Calculated properties

Formula; Symmetry; System; expt.; Functional; Atomic volume [Å^3/atom]
Al4CO4; Cmc21; -; volume 12.46 Å³/atom (diffraction); TPSS; 12.6
ordered CdSe₀.₅Te₀.₅; No. 156; +3% biaxial strain in the (11-20) plane; -; DFT-PBEsol; 31.8
Fe₇Co₅MnNi; No. 99; -; -; PET-OMat-S (machine-learned potential); 11.4
ordered PtSn₀.₅Ge₀.₅Se; No. 4; -1.5% biaxial strain in the (001) plane; -; DFT-HSE06; 19.1